{"formula": "orthorhombic lanthanum tin germanide (La₃Sn₃Ge₂)", "sg": "Cmcm, #63", "xc": "r2SCAN", "magnetic moment [Bohr magnetons per atom]": 0.0}
{"formula": "NaFeO2", "sg": "Pmc21", "experiment": "NaFeO2 (phase not stated): formation enthalpy -706.1 kJ/mol, or -1.8296 eV/atom (298.15 K)", "xc": "r2SCAN+U", "formation energy from the elements [eV/atom]": -1.8}
{"formula": "triclinic (SO₂)(SCl₃)(SO₃Cl)", "sg": "P1, #1", "xc": "rev-vdW-DF2", "magnetic moment [Bohr magnetons per atom]": 0.0}
{"formula": "hexagonal La₂O₂S", "sg": "P-3m1, #164", "xc": "HSE06", "calculated electronic band gap [eV]": 4.1}
{"formula": "monoclinic titanium nitride (Ti₉N)", "sg": "C2/m, #12", "xc": "PBE", "magnetic moment [Bohr magnetons per atom]": 0.0}
{"formula": "hexagonal sodium tin nitride (NaSnN)", "sg": "P6₃mc, #186", "xc": "r2SCAN+rVV10", "shear modulus [GPa]": 26, "Young's modulus [GPa]": 69}
{"formula": "hexagonal sodium hydride (NaH)", "sg": "P6₃/mmc, #194", "experiment": "NaH (Fm-3m): volume 14.53 Å³/atom (diffraction)", "xc": "r2SCAN", "cell volume per atom [A^3/atom]": 16}
{"formula": "orthorhombic ZnSiN2", "sg": "Pna21", "xc": "r2SCAN+rVV10", "mass density [g/cm³]": 4.94, "formation energy with respect to competing phases [meV/atom]": -212, "E_coh [eV/atom]": 5.05}
{"formula": "orthorhombic protactinium molybdenum oxide (Pa₂Mo₂O₁₁)", "sg": "Cmm2, #35", "xc": "r2SCAN", "mass density [g/cm³]": 4.71, "E_coh [eV/atom]": 6.54}
{"formula": "orthorhombic VClF", "sg": "Pmma, #51", "xc": "r2SCAN+U", "site magnetic moment (max.) [μ_B]": 2.28, "μ_0M_s [T]": 0.00, "E(lowest non-FM order) − E(FM) [meV per magnetic atom]": -169.2}
{"formula": "hexagonal zirconium tantalum boride (Zr₂TaB₆)", "sg": "P6/mmm, #191", "xc": "r2SCAN", "formation energy from the elements [eV/atom]": -0.9}
{"formula": "orthorhombic BaMgPt₂Ag₂ intermetallic", "sg": "Cmmm, #65", "xc": "r2SCAN", "magnetic moment [Bohr magnetons per atom]": 0.0}
{"formula": "monoclinic SrCoSi₂O₆", "sg": "C2/c, #15", "case": "pH: 7", "xc": "a Pourbaix diagram (r2SCAN+U, with tabulated energies of ions and oxides)", "thermodynamic driving force for aqueous decomposition at pH 7 and a potential of 0.6 V [eV/atom]": 0.11, "atomic fraction lost to dissolution or gas evolution at pH 7 and 0.6 V (excluding O and H) [%]": 100, "PBR based on oxygen-containing solid products (pH 7, 0.6 V)": 0.0}
{"formula": "tetragonal barium iridium antimonide (BaIrSb)", "sg": "I4₁md, #109", "case": "spin polarization neglected", "xc": "r2SCAN", "shear modulus [GPa]": 23.2, "Young's modulus [GPa]": 63.2}
{"formula": "orthorhombic CsYGeS₄", "sg": "P2₁2₁2₁, #19", "xc": "r2SCAN+rVV10", "formation energy from the elements [eV/atom]": -1.5}
{"formula": "tetragonal iron palladium arsenide (Fe₂Pd₄As)", "sg": "P-4m2, #115", "xc": "r2SCAN", "magnetic moment [Bohr magnetons per atom]": 0.0}
{"formula": "rhombohedral bismuth iron aluminum oxide (Bi₂FeAlO₆)", "sg": "R3, #146", "case": "element: Fe", "xc": "PBEsol+U+V", "average linear-response Hubbard U [eV]": 6.00, "average metal–ligand intersite Hubbard V from linear response [eV]": 0.94, "d character of the VBM (PBEsol+U+V) [%]": 2}
{"formula": "trigonal Li₅(CN₂)N", "sg": "P3m1, #156", "xc": "r2SCAN", "formation energy from the elements [eV/atom]": -0.6}
{"formula": "orthorhombic yttrium carbide (YC₄)", "sg": "Pbam, #55", "xc": "PBE", "cell volume per atom [A^3/atom]": 10}
{"formula": "monoclinic SbAsO₃", "sg": "P2₁/c, #14", "xc": "r2SCAN", "mass density [g/cm³]": 4.83, "formation energy with respect to competing phases [meV/atom]": -17, "E_coh [eV/atom]": 4.11}
{"formula": "hexagonal lithium copper phosphide (Li₂CuP)", "sg": "P6₃/mmc, #194", "experiment": "volume 13.67 Å³/atom (150 K, diffraction)", "xc": "r2SCAN+rVV10", "cell volume per atom [A^3/atom]": 13}
{"formula": "Ni2(AsO4)Cl", "sg": "I41/amd", "xc": "r2SCAN+U", "largest altermagnetic band splitting [eV]": 0.30, "mean altermagnetic band splitting [eV]": 0.050, "E(lowest non-altermagnetic order) − E(lowest altermagnetic order) [meV per magnetic atom]": 2.7}
{"formula": "hexagonal sodium rhodium arsenide (NaRh₆As₄)", "sg": "P-6m2, #187", "xc": "r2SCAN", "cell volume per atom [A^3/atom]": 15}
{"formula": "tetragonal MgIrZn₂ intermetallic", "sg": "I4/mmm, #139", "xc": "r2SCAN", "cell volume per atom [A^3/atom]": 14}